Computed values

Experimentally, RbBiS2 (R-3m) has a band gap of 1.36 eV (300 K, thermal gap).
Q: What does DFT-PBEsol give for RbBiS2 (space group R3m)?
A: The theoretical energy band gap is 1.28 eV.

Task: estimate the hybrid DFT (HSE06) result for AlIn3N4 (space group P-43m).
Answer: theoretical energy band gap 1.53 eV

Task: estimate the DFT (r2SCAN) result for Mg2TaO3 (space group C2/m).
Answer: average volume per atom 9.9 Å3/atom

Task: estimate the AM05 result for TaNb2Si2 (space group P4/mbm).
Answer: average volume per atom 15.5 Å3/atom

Task: estimate the DFT-PBEsol result for Hf2RuCu (space group Fm-3m).
Answer: ΔH_f -0.38 eV atom⁻¹

Q: What does PET-OMat-S (machine-learned potential) give for Sc3Ni2Zn (space group P4/mmm) (on the lattice of Sc3Pd2Zn) (remark: without LO-TO splitting)?
A: The highest-frequency Γ mode without LO–TO splitting is 233 1/cm.

Q: What does WC give for BaAuGe3 (space group I4mm) (on the lattice of BaIrGe3)?
A: The DOS within ~0.2 eV of E_F is 0.225 states/eV per atom.

Task: estimate the rVV10 result for GaAlNAs (space group R3m) (remark: doubtful: it includes the strain energy of another functional's geometry).
Answer: ΔH_f -0.29 eV atom⁻¹

Task: estimate the HISS result for GeNb3C3Sn (space group Amm2).
Answer: average volume per atom 16.5 Å3/atom

Task: estimate the DFT (r2SCAN) result for Ru3Ir (space group Pmm2).
Answer: average volume per atom 13.7 Å3/atom

Q: What does DFT (r2SCAN) give for HfZrCo4 (space group F-43m)?
A: The average volume per atom is 13.2 Å3/atom.

Measurements on BP (F-43m) find a volume of 11.77 Å³/atom (diffraction).
Task: estimate the PET-OMat-S (machine-learned potential) result for BP (space group R-3m).
Answer: average volume per atom 11.8 Å3/atom

Task: estimate the DFT-PBEsol result for ZrTiTa2Nb4Ge4 (space group I4mm).
Answer: ΔH_f -0.49 eV atom⁻¹

Experimentally, Fe3Ge (Pm-3m) has a saturation moment per atom of 1.65 μB (cubic L1_2 (ε1), 0 K).
Task: estimate the TPSS result for Fe3Ge (space group Pm-3m).
Answer: magnetization M 1.60 μB/atom

Task: estimate the DFT (r2SCAN) result for h-MgO (space group P63/mmc) (-1.5% biaxial strain in the (11-20) plane).
Answer: strain perpendicular to the (11-20) plane 1.691 %

Task: estimate the DFT-PBEsol result for Al3GaN2P2 (space group Cmm2).
Answer: speed of sound (longitudinal, polycrystalline) 7.808 km s⁻¹, speed of sound (shear waves, polycrystal) 4.285 km s⁻¹ and Debye temperature (elastic) 577.6 K

Task: estimate the hybrid DFT (HSE06) result for SnC7Si4 (space group P1) (remark: doubtful).
Answer: theoretical energy band gap 0.29 eV

Task: estimate the DFT-PBEsol result for AuInTeSe (space group P1).
Answer: electron effective mass m* 0.49 m₀

Q: What does hybrid DFT (HSE06) give for NiSn4 (space group I4/mmm) ((001)-plane biaxial strain: -1.2%)?
A: The average volume per atom is 23.1 Å3/atom.

Q: What does DFT (r2SCAN) give for RbCdSbBr3Cl3 (space group P1) (-0.8% [100] uniaxial strain) (remark: without LO-TO splitting)?
A: The highest-frequency Γ mode without LO–TO splitting is 229 1/cm.

Q: What does DFT (r2SCAN) give for WV2 (space group Fd-3m)?
A: The lowest optical phonon frequency at Γ (imaginary shown as negative) is 151.5 1/cm.

Task: estimate the DFT-PBEsol result for Ba2CN2BrI (space group Cm).
Answer: theoretical min. direct gap 3.986 eV

Task: estimate the DFT-PBEsol result for MgHgZn3S5 (space group R3m) (remark: doubtful).
Answer: average electronic part of the relative permittivity 6.395, direction-averaged lattice contribution to the thermal conductivity at 300 K 3.559 W/m-K, κ_L (⊥ c, 300 K) 4.776 W/m-K, average κ_L at 300 K (isotopically pure) 3.705 W/m-K and n_∞ (orientational average) 2.529

Q: What does DFT-PBEsol give for Ca3PCl3 (space group Pm) (fixed Cd3PCl3 cell) (remark: without LO-TO splitting)?
A: The highest-frequency Γ mode without LO–TO splitting is 358 1/cm.

Q: What does hybrid DFT (HSE06) give for Mg2CdZn2O5 (space group R3m)?
A: The average volume per atom is 12.7 Å3/atom.

Task: estimate the DFT-PBEsol result for Ga4AlP2As3 (space group R3m) (+3% biaxial strain in the (0001) plane).
Answer: average volume per atom 22.7 Å3/atom

Task: estimate the r²SCAN+D4 result for RbK2H3 (space group Immm).
Answer: hole effective mass m_h* harmonically averaged over directions 1.973 m₀

Task: estimate the PBEsol0 result for As4S7 (space group P-1).
Answer: theoretical min. direct gap 1.453 eV

Q: What does optB88-vdW give for Rb4TeSeS4 (space group Cm)?
A: The hole effective mass m_h* harmonically averaged over directions is 1.692 m₀.

Task: estimate the r²SCAN-L result for BaAuAs (space group P63/mmc).
Answer: average volume per atom 27.8 Å3/atom

Task: estimate the DFT-PBEsol result for LuRu2Ga2B (space group P4/mmm).
Answer: elastic modulus C33 293.7 GPa, elastic modulus C44 54.30 GPa, directionally averaged bare plasma frequency 3.456 eV, basal-plane Drude plasma energy ħω_p 3.423 eV, Drude plasma energy ħω_p along the c axis 3.521 eV and direction-averaged ρλ 21.74 10⁻¹⁶ Ω m²

Q: What does hybrid DFT (HSE06) give for Ba2SeTe (space group R3m)?
A: The density is 5.016 g/cm3, the mean nearest-neighbor separation is 3.390 Å, the a-axis length is 4.704 Å, the c-axis lattice parameter is 24.95 Å and the closest interatomic contact involving barium is 3.356 Å.